Formula & Space group & measured & Method & Mean atomic volume [Å³ per atom] \\
\hline
UCr2B6 & Immm & - & DFT (r2SCAN) & 9.0 \\
rubidium barium protactinium oxide Rb$_{2}$BaPa$_{2}$O$_{7}$ & I4/mmm & - & DFT (r2SCAN) & 18.7 \\
TlMnCl4 & P-1 & - & DFT (r2SCAN) & 26.9 \\
lithium bismuth oxide Li$_{3}$BiO$_{3}$ & R$\bar{3}$ & Li3BiO3 (P-1): volume 12.51 Å³/atom (diffraction) & HSEsol & 13.0 \\
sodium titanium oxide Na$_{2}$TiO$_{3}$ & C2/c & - & hybrid DFT (HSE06) & 13.3 \\
cubic AgLu$_{3}$N & Pm-3m & - & DFT (r2SCAN) & 20.0 \\
ordered In$_{1.5}$Al$_{0.5}$Te$_{3}$ & Pm & - & DFT (r2SCAN) & 43.0 \\
lanthanum thorium oxide La$_{2}$Th$_{2}$O$_{7}$ & P$\bar{4}$m2 & - & DFT (r2SCAN) & 16.4 \\
rock-salt AgBr & Fm$\bar{3}$m & volume 24.04 Å³/atom (diffraction) & r2SCAN+rVV10 & 23.6 \\
BaSnF6 & R-3 & - & r2SCAN+rVV10 & 14.2 \\
CsAgF4 & I4/mcm & - & r2SCAN+rVV10 & 19.5 \\
sodium zirconium fluoride Na$_{5}$Zr$_{2}$F$_{13}$ & C2/m & volume 13.34 Å³/atom (diffraction) & r2SCAN0 & 13.0 \\